Within r²SCAN, Ga2Al4As3Sb3 (P3m1) is found to have a computed direct gap E$_{g}$,dir of 0.194 eV. ZrSnPtSe$_{6}$ (P3m1, no. 156) (+2% biaxial strain in the (0001) plane) was studied in HSE06+D3, where its computed direct gap E$_{g}$,dir equals 1.310 eV, its elastic strain energy equals 9.377 meV per atom and its average in-plane stress (tensile positive) equals 2.877 GPa. Within r²SCAN, Lu$_{3}$SbO$_{3}$ (C2/m, no. 12) is found to have a computed direct gap E$_{g}$,dir of 1.089 eV. AgFe2SbTe4 (Aem2) (+2.4% biaxial strain in the (001) plane) was studied in HSE (remark: doubtful), where its computed direct gap E$_{g}$,dir equals 0.455 eV. Within HSE, ScB$_{4}$N$_{5}$ (Imm2, no. 44) is found to have a computed direct gap E$_{g}$,dir of 1.166 eV and a median ħω of optical transitions of 9.389 eV. C$_{4}$O$_{2}$Se$_{4}$ (P2$_{1}$/c, no. 14) (at 3 GPa) was studied in r2SCAN+D3(BJ), where its computed direct gap E$_{g}$,dir equals 2.441 eV. Within GW (G0W0@HSE06), YKCs2Br6 (Fm-3m) ((001)-plane biaxial strain: +1.2%) is found to have a computed direct gap E$_{g}$,dir of 6.927 eV. Within HSE, InAl4As4Sb (R3m) (+1% biaxial strain in the (0001) plane) is found to have a computed direct gap E$_{g}$,dir of 1.278 eV, a reciprocal of the direction-averaged inverse hole effective mass of 0.258 m₀, an elastic strain energy of 2.230 meV per atom and an average in-plane stress (tensile positive) of 1.425 GPa. Within HSE, MgSnN$_{2}$O$_{8}$ (C2/m, no. 12) is found to have a computed direct gap E$_{g}$,dir of 4.095 eV. CaSrTi$_{2}$O$_{6}$ (I$\bar{4}$2m, no. 121) (at 4 GPa) was studied in DD-r2SCANH, where its computed direct gap E$_{g}$,dir equals 3.996 eV. Within GFN1-xTB (tight binding), boron nitride (Fmm2, no. 42) (+3% shear strain between [100] and [010]) is found to have a computed direct gap E$_{g}$,dir of 3.838 eV. In experiments on BN (hexagonal layered, P63/mmc), the smallest direct gap is 6.36 eV (film, 300 K, photocurrent excitation spectroscopy). Within HSE, Pb3Cd2S3Te2 (R3m) is found to have a computed direct gap E$_{g}$,dir of 1.366 eV.